Crystal, Symmetry, Case, expt., Theory, Remark, Result
MgPb2HgTe4, "P2/m, no. 10", -, -, PET-OMat-S (machine-learned potential), -, G_VRH 13.51 GPa; Hill Young's modulus E_H 36.41 GPa; ν (Hill average) 0.348; aggregate compressional wave velocity V_P 2.772 km/s; shear sound speed (polycrystalline) 1.339 km/s; θ_D from elastic constants 141.6 K
ilmenite-type CaPbO3, -, -, -, DFT (r2SCAN), doubtful, hole effective mass (harmonic mean over directions) 2.697 m₀
K2H6PbO6, "R-3, no. 148", -, -, DFT (r2SCAN), -, wavenumber of the lowest-lying optical phonon at the Brillouin zone centre (negative if imaginary) 96.77 cm-1; average high-frequency dielectric constant 2.906; n_∞ (orientational average) 1.705
stannite Cu2CoSnSe4, -, -, -, DFT-PBEsol, -, max. atomic spin moment m_s 1.787 μ_B
Li3BiS4, "I-42m, no. 121", -, -, WC, -, E_f -0.75 eV per atom
Cu2HgTiSSe3, Cm, -, -, DFT (r2SCAN), -, ρ 5.938 g cm⁻³; mean nearest-neighbour (NN) spacing 2.369 Å; cell parameter a 8.048 Å; b 8.048 Å; lattice parameter c 6.840 Å; conventional-cell β 125.5 deg
In3AlP2As2, "P3m1, no. 156", [1-100] axis strained uniaxially by -1.5%, -, CHGNet 0.3.0 (machine-learned potential), -, wavenumber of the lowest-lying optical phonon at the Brillouin zone centre (negative if imaginary) 14.08 cm-1
LaGeN2F, Cmcm, -0.8% uniaxial strain along [100], -, DFT-PBEsol, -, elastic strain energy 0.356 meV/atom; uniaxial stress (tension positive) -0.932 GPa
Al3BP3As, "Pmm2, no. 25", -, -, optB88-vdW, -, average volume per atom 18.9 Å3/atom
Hf3Ru2Cu, "P4/mmm, no. 123", -, -, r²SCAN+rVV10, doubtful: it includes the strain energy of another functional's geometry, E_f -0.62 eV per atom
ZnAl2Se4, I-42m, +1% biaxial strain in the (110) plane, "ZnAl2Se4 (I-4): band gap = 3.52 eV (at 13 K, by optical spectroscopy, on a single crystal)", hybrid DFT (HSE06), -, calculated direct band gap 2.935 eV; elastic strain energy 1.535 meV/atom; mean in-plane normal stress in the tension-positive convention 0.999 GPa
Al6P5As, "C222, no. 21", -, -, PET-MAD-S 1.6 (machine-learned potential), -, G_VRH 46.14 GPa; Hill Young's modulus E_H 115.5 GPa; ν (Hill average) 0.252; Vickers hardness predicted by an empirical model 6.966 GPa; aggregate compressional wave velocity V_P 7.323 km/s; shear sound speed (polycrystalline) 4.218 km/s
VMo, P4/mmm, 3 + 3 superlattice, -, DFT-PBEsol, -, mean density of states in a window of roughly ±0.4 eV centred on E_F 0.878 states/eV per atom; G_VRH 77.00 GPa; Hill Young's modulus E_H 208.5 GPa; Drude plasma energy ħω_p averaged over directions 6.745 eV; in-plane Drude plasma frequency 7.270 eV; free-carrier plasma energy in the c direction 5.549 eV
RuWO4, "I41md, no. 109", -, -, DFT (r2SCAN), -, ρ 8.844 g cm⁻³; mean nearest-neighbour (NN) spacing 1.927 Å; cell parameter a 6.763 Å; lattice parameter c 5.730 Å; mean interatomic distance between ruthenium and its 6 nearest neighbouring atoms 2.027 Å; mean interatomic distance between tungsten and its 6 nearest neighbouring atoms 1.970 Å
Li2TiN2, "P-3m1, no. 164", [1-100] axis strained uniaxially by +1.2%, -, DFT-PBEsol, -, wavenumber of the lowest-lying optical phonon at the Brillouin zone centre (negative if imaginary) 111.1 cm-1; average high-frequency dielectric constant 10.29; n_∞ (orientational average) 3.208
low cristobalite (SiO2), -, ε_biax = -1% in the (110) plane, -, DFT-PBEsol, -, wavenumber of the lowest-lying optical phonon at the Brillouin zone centre (negative if imaginary) 40.29 cm-1
VSn, "I4/mmm, no. 139", -, -, DFT (r2SCAN), -, E_f -0.03 eV per atom
Mg2CdZnO4, "I-42m, no. 121", ε_biax = +0.8% in the (001) plane, -, r²SCAN+D3(BJ), -, average volume per atom 12.7 Å3/atom
HfGeO4, I41/a, +2.4% biaxial strain in the (001) plane, -, LMBJ, -, calculated bandgap energy 5.99 eV
In2GaAl2P5, "I-4m2, no. 119", -, -, SevenNet-l3i5 (machine-learned potential), -, E_f -0.42 eV per atom
InGa5P6, R3, -, -, DFT-PBEsol, -, average volume per atom 20.9 Å3/atom
LaCuS2, "P3m1, no. 156", under +2.25% shear between [0001] and [1-100], -, DFT (r2SCAN), without LO-TO splitting, highest optical phonon frequency at Γ 321 cm-1
Ti2Ni2GeSi, R3m, -, -, DFT (r2SCAN), without LO-TO splitting, highest optical phonon frequency at Γ 349 cm-1
In4GaAl3Sb8, "P-4m2, no. 115", -, -, SCAN, doubtful: it includes the strain energy of another functional's geometry, E_f -0.18 eV per atom